DFT results

| compound | space group | system | functional | remark | highest phonon wavenumber at q = 0 (without LO–TO splitting) [cm⁻¹] | lab value |
|---|---|---|---|---|---|---|
| N | C2221 | at 2 GPa | vdW-DF3-opt1 | without LO-TO splitting | 2373 | N2 (Pa-3) at ambient pressure: highest zone-centre phonon 2328 cm⁻¹ (Raman) |
| GeOTi2 | R3m, No. 160 | - | HSE | without LO-TO splitting | 491 | - |